- LiTiIrSn (F-43m): optPBE-vdW E$_f$ -0.7 eV per atom
- AlInNa$_2$Te$_4$ (I-4): DFT (PBEsol) wavenumber of the lowest-lying optical phonon at the Brillouin zone centre (negative if imaginary) 31.43 cm^-1, ε$_∞$ (isotropic average) 6.236, n$_∞$ (orientational average) 2.497
- CdClI (P-1): r2SCAN+D3(BJ) volume 31 A^3/atom
- tetragonal SrTiO3 (I4/mcm): rigid-ion Morse (force field) (remark: doubtful) volume 12 A^3/atom; vs measured: volume = 11.84 Å³/atom (diffraction)